First-principles data

When ZrHfFeS5 [P2/c] is calculated with r²SCAN+rVV10, the highest magnetic moment on any atom is 3.06 μB, the μ_0M is 0.00 T, the abs((N_↑ − N_↓)/(N_↑ + N_↓)) at E_F is 0.00 % and the min(E_non-FM) − E_FM is -172 meV per magnetic atom. In the lab, FeF3 (Fd-3m) shows an ordered moment of 3.32 μB (for Fe, by neutron scattering). In the lab, FeF3 (R-3c) shows a saturation magnetisation of 0.004 T (300 K, weak ferromagnetic moment). We ran r²SCAN+U on iron trifluoride [Pmma] and found that its highest magnetic moment on any atom is 3.88 μB, its μ_0M is 0.00 T and its min(E_non-FM) − E_FM is -87 meV per magnetic atom. We ran r²SCAN on CoMoMg [P4/nmm] and found that its highest magnetic moment on any atom is 1.66 μB, its μ_0M is 0.42 T, its abs((N_↑ − N_↓)/(N_↑ + N_↓)) at E_F is 0.00 % and its min(E_non-FM) − E_FM is 6 meV per magnetic atom. We ran r²SCAN on BaFe2GeSe6 [P-1] and found that its highest magnetic moment on any atom is 3.22 μB, its μ_0M is 0.00 T and its min(E_non-FM) − E_FM is -187 meV per magnetic atom.